Crystal  Space group  experimental value  Theory  Remark  Highest zone-center phonon [cm-1]
2H-MoTe2  P63/mmc  highest zone-centre phonon = 290 cm⁻¹ (micro-Raman)  r2SCAN meta-GGA  without LO-TO splitting  291
PbZr2GeO8  No. 121  -  r2SCAN meta-GGA  without LO-TO splitting  733
Ra2SrCl6  No. 71  -  r2SCAN+rVV10  without LO-TO splitting  192
LaBi3S6  No. 11  -  r2SCAN+rVV10  without LO-TO splitting  309